Simulation summary

Calculations on a neutral Mg-on-Pd antisite (8-fold site) in Mg2Pd4In3 (space group P-3m1) (36-atom cell, from the pure elements) with r2SCAN-L (remark: doubtful: it includes the strain energy of another functional's geometry) yield a formation enthalpy of 1.05 eV.
Calculations on the neutral Pt vacancy (next to 6 Se) in a sheet of Pt2 S1 Se5 V1 (27-atom supercell, referenced to the pure elements) with hybrid DFT (HSE06) yield a formation enthalpy of 2.77 eV.
Calculations on a sheet of TiMoSeTe3 (space group C2/m) (1 layer) with hybrid DFT (HSE06) (remark: doubtful) yield an electron work function of 5.27 eV.
With r2SCAN+SOC, we obtain for Sc3 Si1 Te2 (010) (space group C2/m, no. 12) (slab thickness = 6.0 Å) (remark: doubtful: it includes the strain energy of another functional's geometry) a surface energy γ of 1.46 J m-2.
Calculations on the (100) surface of AuAsO4 (space group I-4) (12.1 Å film) with HSEsol+SOC yield a calculated minimum direct band gap of 3.354 eV.
With hybrid DFT (HSE06), we obtain for Au1 Bi2 Cs3 Rb2 (space group R$\bar{3}$m, no. 166) a bulk modulus K of 13 GPa.
With hybrid DFT (HSE06), we obtain for Cs on the Ba site in Ba2 Cu1 Pd4 Sn3 (space group P$\bar{4}$m2, no. 115) (on 1 of 8 sublattice sites) a substitutional energy of 2.48 eV.
With SevenNet-0 (machine-learned potential), we obtain for Ga1 Ir3 Zn2 (space group Cmmm, no. 65) a wavenumber of the lowest-lying optical phonon at the Brillouin zone centre (negative if imaginary) of 47.36 cm^-1.
Calculations on As on the Pb site in Ag5 O6 Pb2 (space group P$\bar{3}$1m, no. 162) (x_As = 16.7%) with DFT (r2SCAN) yield an electronic DOS in a window of about ±0.4 eV centered on the Fermi energy of 0.122 states/eV per atom.
With hybrid DFT (HSE06), we obtain for the neutral O vacancy in lithium peroxide (LiO) (space group P$\bar{6}$m2, no. 187) (48-atom supercell) a calculated max. energy gap near E$_F$ of 4.203 eV and a calculated ε(lowest unoccupied) − ε(highest occupied) of 4.203 eV. In experiments on undoped LiO (P63/mmc), the optical gap is 3.0 eV (powder, 295 K, UV/Vis diffuse reflectance).
Calculations on Pb1 S1 Se1 Sn1 (010) (space group P2$_1$/m, no. 11) (slab thickness = 6.3 Å) with hybrid DFT (HSE06) yield a calculated minimum direct band gap of 1.412 eV.
With DFT (LDA), we obtain for Ni5 Ti1 (010) (space group Cmmm, no. 65) (slab thickness = 15.8 Å) an electron work function of 4.46 eV.
With PET-MAD-S 1.6+D3(BJ) (machine-learned potential), we obtain for Ir2 Nb1 Sb2 Y1 (space group Pmn2$_1$, no. 31) a wavenumber of the lowest-lying optical phonon at the Brillouin zone centre (negative if imaginary) of 60.02 cm^-1.
With r2SCAN+D3(BJ), we obtain for Hf1 Se8 Ti2 V1 (space group P2/m, no. 10) a magnetic moment of 0.11 μB/atom.
With HSE06+D3(BJ), we obtain for Sb6STe8 (space group Cm) a calculated max. energy gap near E$_F$ of 0.641 eV and a calculated ε(lowest unoccupied) − ε(highest occupied) of 0.641 eV.
With DFT (r2SCAN), we obtain for Pt on the Co site (next to 4 Mn and 8 Ni) in Co2 Fe1 Mn1 Ni4 (space group P4/mmm, no. 123) (on 1 of 8 sublattice sites) an electronic DOS in a window of about ±0.4 eV centered on the Fermi energy of 0.610 states/eV per atom, a spin polarization P close to the Fermi level of -45.44 %, a total magnetization of the cell of 49.41 Bohr magnetons and a highest spin magnetic moment among all atomic sites of 3.560 Bohr magnetons.